1. triclinic Cd6Ti6O17(TeO3) (space group No. 1): r²SCAN theoretical band gap 2.8 eV
2. LaCdSnSb (space group P4/nmm): r²SCAN formation energy -0.7 eV per atom
3. rhombohedral ScBH (space group No. 166): r2SCAN+rVV10 formation energy -0.8 eV per atom
4. SrPtN (space group P4/mmm): r²SCAN magnetic moment 0.0 μB per atom
5. tetragonal AuTl2Br (space group No. 140): r2SCAN+rVV10 density 10.37 g/cm³, energy above competing phases 149 meV/atom, cohesive energy 2.85 eV/atom, states at Fermi level 0.06 per eV per atom
6. La3Y (space group Pm-3m): PBEsol, quasi-harmonic to first order mean linear thermal expansion at 300 K by PBEsol 7.2 10⁻⁶/K, mean linear thermal expansion from 300 to 1000 K by PBEsol 7.9 10⁻⁶/K, mean Grüneisen parameter at 300 K by PBEsol 0.52, thermal pressure coefficient at 300 K by PBEsol 0.66 MPa/K
7. CsCdP (space group P4/nmm): HSE06 theoretical least direct gap 1.14 eV
8. orthorhombic CsYCdSe3 (space group No. 63): DD-r2SCANH with spin-orbit coupling theoretical band gap 3.7 eV; vs experiment: optical gap 2.54 eV (for light along the 11.1 Å axis, at an unstated temperature, by optical absorption, on a single crystal)
9. tetragonal AgInGeS4 (space group No. 82): r²SCAN volume 24 Å³ per atom
10. tetragonal KLiTe (space group No. 129): HSE06 theoretical band gap 3.4 eV
11. cubic Mg2RhPd (space group No. 225): PBEsol phonon-limited resistivity at 300 K 4 μΩ cm
12. pyrite-type PdAs2: r²SCAN width of the hyperbolic range of photon energy 0.00 eV, chroma C* 1, lightness L* 81, redness a* -1, yellowness b* 1, least plasma energy over polarisations 2.04 eV
13. monoclinic RbAl3Te5 (space group No. 8): r2SCAN+rVV10 lowest optical vibration 37 cm⁻¹, highest vibration at Γ, with the longitudinal shift 380 cm⁻¹, frequency of Rb in step with its own copies 50 cm⁻¹
14. rhombohedral K3Au3Bi2 (space group No. 166): HSE06 theoretical band gap 1.2 eV
15. rhombohedral LiSc2SbO6 (space group No. 146): r²SCAN magnetic moment 0.0 μB per atom
16. Lu2NiIr (space group Fm-3m): PBEsol formation energy -0.7 eV per atom
17. hexagonal Ca3Ir(CN)3 (space group No. 176), temperature: 300: r²SCAN lattice thermal conductivity in its best direction at 300 K by the Boltzmann equation in r2SCAN 3.38 W/(m K), lattice thermal conductivity in its worst direction at 300 K by the Boltzmann equation in r2SCAN 1.69 W/(m K), ratio of the best direction's lattice thermal conductivity to the worst's at 300 K by the Boltzmann equation in r2SCAN 2.00, mean lattice thermal conductivity with one isotope of each element at 300 K by the Boltzmann equation in r2SCAN 2.27 W/(m K), mean width of the phonons, as a share of their frequency, in r2SCAN at 300 K 3.5 %, share of the lattice thermal conductivity that is tunnelling between modes in r2SCAN at 300 K 11 %
18. monoclinic LiCa2SiN3 (space group No. 12): r²SCAN electronic permittivity 4.77, lowest optical vibration at Γ -44 cm⁻¹, highest vibration at Γ, with the longitudinal shift 978 cm⁻¹
19. monoclinic AuS2 (space group No. 15): r2SCAN+rVV10 volume 23 Å³ per atom
20. orthorhombic K2ZrS3 (space group No. 63), ISPIN = 1: r²SCAN density 2.53 g/cm³, cohesive energy 4.43 eV/atom
21. RbCu4Se3 (space group P4/mmm): r²SCAN phonon-limited resistivity at 300 K along the best direction in r2SCAN 69.45 μΩ cm
22. trigonal InAlTeO6 (space group No. 149): r²SCAN density-of-states mass of the electrons 0.292 mₑ, electron mass in the lightest direction 0.291 mₑ, electron mass in the heaviest direction 0.312 mₑ, electrons' distance to the next band at their edge 4.50 eV, density-of-states mass of the holes 21.739 mₑ, hole mass in the lightest direction 2.105 mₑ
23. orthorhombic Mn3SeS2 (space group No. 71): r2SCAN+rVV10 largest atomic moment 4.30 μB, magnetisation 0.00 T, lead of parallel spins over the best other order -117 meV per magnetic atom
24. Lu2RuZn (space group P4/mmm): r²SCAN formation energy -0.5 eV per atom